DFT results

## IrCuIn<sub>4</sub> (space group P4/mmm)
PET-OMAD-S (machine-learned potential) results
c<sub>44</sub>: 27.25 GPa
Voigt-Reuss-Hill Poisson ratio ν<sub>VRH</sub>: 0.350
speed of sound (longitudinal, polycrystalline): 3.645 km/s
polycrystalline transverse sound velocity: 1.750 km/s
elastic Debye temperature θ<sub>D</sub>: 213.1 K

## BaCaMg (space group I4mm), +2% (110) biaxial strain, out-of-plane dimension fixed
r2SCAN results
remark: without LO-TO splitting
highest phonon wavenumber at q = 0 (without LO–TO splitting): 179 cm⁻¹

## TaW<sub>2</sub>ReP<sub>4</sub> (space group P-6m2)
r2SCAN results
ρ: 12.16 g cm⁻³
mean nearest-neighbor separation: 2.455 Å
lattice parameter a: 3.260 Å
c-axis length: 12.74 Å
avg. NN distance at the Re site (6 neighbors): 2.431 Å

## Pb<sub>3</sub>Ge<sub>2</sub>HgTe<sub>6</sub> (space group C2/m)
PBEsol results
remark: without LO-TO splitting
highest phonon wavenumber at q = 0 (without LO–TO splitting): 126 cm⁻¹

## epsilon-bismuth oxide (space group Pccn), -3% equibiaxial strain in (100)
PBEsol results
cell volume per atom: 17.1 Å3/atom
experiment: unstrained Bi2O3 (Pccn): volume 17.62 Å³/atom (293 K, diffraction)

## gamma-TiAl (space group P4/mmm)
LDA results
average DOS within approximately ±0.2 eV of the Fermi level: 0.921 states/eV per atom
Fermi-surface average of v<sub>F</sub>: 3.628 10⁵ m/s

## W<sub>3</sub>Ru (space group Pm-3n)
r2SCAN results
ρ: 17.46 g cm⁻³
mean nearest-neighbor separation: 2.568 Å
lattice parameter a: 4.988 Å
avg. NN distance at the W site (14 neighbors): 2.898 Å

## Pb<sub>2</sub>SrS<sub>3</sub> (space group P-3m1)
LDA results
calculated E<sub>g</sub>^dir: 1.034 eV

## rock-salt zirconium carbide (space group Fm-3m), +1.5% equibiaxial strain in (110)
PBEsol results
softest optical mode frequency at q = 0 (negative if unstable): 398.2 cm⁻¹

## tin dioxide (space group Pbca)
r2SCAN results
ρ: 6.606 g cm⁻³
mean nearest-neighbor separation: 2.045 Å
lattice parameter a: 5.482 Å
length of lattice vector b: 9.632 Å
c-axis length: 5.739 Å
avg. NN distance at the Sn site (6 neighbors): 2.064 Å
experiment: SnO2 (cassiterite, P42/mnm): density 6.95 g/cm³ (single crystal)

## alpha-cobalt (space group P6<sub>3</sub>/mmc)
TASK results
net spin moment: 1.76 μB/atom
experiment: saturation moment per atom 1.72 μB (single crystal, Magnetization curves down to 2.4 K)

## TaIrSi (space group F-43m), -4.5% uniaxial strain along [111]
PBEsol results
cell volume per atom: 16.8 Å3/atom
experiment: unstrained TaIrSi (Pnma): volume 14.64 Å³/atom (diffraction)

## TaVPt2 (space group Fmmm)
PBEsol+DMFT results
long-time d-shell moment in the paramagnet (maximum over sites): 0.472 Bohr magnetons
largest equal-time local magnetic moment of any d shell: 1.940 Bohr magnetons
effective mass enhancement: 1.294

## Nb<sub>2</sub>PtPd<sub>3</sub> (space group Pmm2)
BLYP results
cell volume per atom: 16.7 Å3/atom

## GeHf2C3 (space group P3m1)
r2SCAN-L results
cell volume per atom: 14.7 Å3/atom

## PrCrO3 (space group R-3c)
SCAN+rVV10 results
formation energy: -3.25 eV atom⁻¹